Co2BaF6 [Fm-3m, #225] by r2SCAN+U → density 4.62 g/cm³, energy above competing phases 37 meV/atom
Be2K3P2F [I4/mmm, #139] by a learned potential, which relaxed it where DFT didn't → volume, as a learned potential alone relaxes it 19.50 Å³ per atom, formation energy, as a learned potential alone relaxes it -1.080 eV per atom, energy above rivals, as a learned potential alone relaxes it 74 meV per atom
BiLaBa2Se2 [I4/mmm, #139] by DFT-PBE → computed least direct gap 0.17 eV
AlBaPH2 [Pnma, #62] by diffusion Monte Carlo on cohesion (with LDA's fixed nodes, against r2SCAN+rVV10) → correction by diffusion Monte Carlo to the cohesive energy -0.11 eV per atom
Mn2F5 [C2221, #20] by r2SCAN+U fit to orders → Curie-Weiss temperature by the fit to orders 172 K [experiment: Mn2F5 (phase not stated): Curie-Weiss temperature -45 K (magnetic susceptibility)]
LuZnGa [P63mc] by DFT-r2SCAN → shear modulus 69.8 GPa, Young's modulus 165 GPa
scandium(III) telluride (Sc2Te3) [Fddd, #70] by DFT-HSE06 → computed least direct gap 0.70 eV
AsSI [C2/m] by r2SCAN+rVV10 → magnetic moment 0.0 μB/atom
ditellurium chloride (Te2Cl) [Pnma, #62] by DFT-r2SCAN → computed band gap 0.7 eV
NbVCl4F2 [C2/m] by r2SCAN+U → lead of parallel spins over the best other order -24 meV per magnetic atom
Na3Fe2O5 [P-1] by r2SCAN+U → computed band gap 1.0 eV
ordered Cd0.5Zn0.5Cr2Se4 [F-43m, #216] by DFT-r2SCAN → formation energy -0.8 eV/atom
Zn6Ir [Cmmm, #65] by DFT-r2SCAN → formation energy -0.2 eV/atom
CaIrO3 [Cmcm] by DFT-PBE → shear modulus 69 GPa, Young's modulus 180 GPa
Ir4Zr4Si7 [I4/mmm, #139] by DFT-r2SCAN → density 9.43 g/cm³, energy above competing phases 58 meV/atom, cohesive energy 6.51 eV/atom, states at Fermi level 0.37 per eV per atom
CuPdO2 [I4122] by DFT-r2SCAN → density 7.24 g/cm³, energy above competing phases -33 meV/atom, cohesive energy 4.13 eV/atom
indium selenide chloride (InSeCl) [P-3m1, #164] by DFT-HSE06 → computed least direct gap 2.40 eV
Mn2O4H [C2/m, #12] by r2SCAN+U → computed least direct gap 1.48 eV
LaTaO4 [I41/a] by HSE06 with spin-orbit coupling → band gap with spin-orbit coupling in HSE06 6.35 eV, spin splitting at the valence edge in HSE06 0.000 meV, Rashba coefficient of the valence edge in HSE06 0.00 eV Å, spin splitting at the conduction edge in HSE06 0.000 meV, Rashba coefficient of the conduction edge in HSE06 0.00 eV Å, valley splitting of the valence edge in HSE06 0.000 meV
CoNi2O6 [P-31m, #162] by r2SCAN+rVV10 → bulk modulus 85 GPa
CuSiB6 [Aea2, #41] by DFT-r2SCAN → electronic permittivity by r2SCAN 10.89
ScYCs2O4 [Cmc21, #36] by DFT-PBE → density 3.89 g/cm³, energy above competing phases 56 meV/atom, cohesive energy 5.37 eV/atom
Rb2GeBr6 [Fm-3m, #225] by HSE06+D3 → volume 30 Å³/atom
(SCl3)(BF4) [P-1] by r2SCAN+D4 → magnetic moment 0.0 μB/atom
GeTe2 [I-42d] by r2SCAN+rVV10 → bulk modulus 16 GPa
AuCo4Lu [F-43m, #216] by DFT-r2SCAN → largest atomic moment 1.86 μB, magnetisation 0.91 T, size of the spin polarisation at Fermi level 66 %, lead of parallel spins over the best other order 73 meV per magnetic atom
SrLiP [Pnma, #62] by LAK → volume 22 Å³/atom
Pt2CaB [P6222, #180] by DFT-r2SCAN → shear modulus 44 GPa, Young's modulus 119 GPa
Ba2AgO4 [I4/mmm, #139] by DFT-r2SCAN → volume 16 Å³/atom
sodium thiocyanate (NaSCN) [R3m, #160] by DFT-r2SCAN → volume 20 Å³/atom [experiment: NaSCN (Pnma): volume 19.36 Å³/atom (diffraction)]
CuBeBSe3 [C2221] by DFT-HSE06 → volume 17 Å³/atom
titanium(III) sulfide (Ti2S3) [Cmc21, #36] by DFT-r2SCAN (remark: the magnetic order is undecided) → largest atomic moment 0.30 μB, magnetisation 0.00 T, size of the spin polarisation at Fermi level 0.0 %, lead of parallel spins over the best other order -2 meV per magnetic atom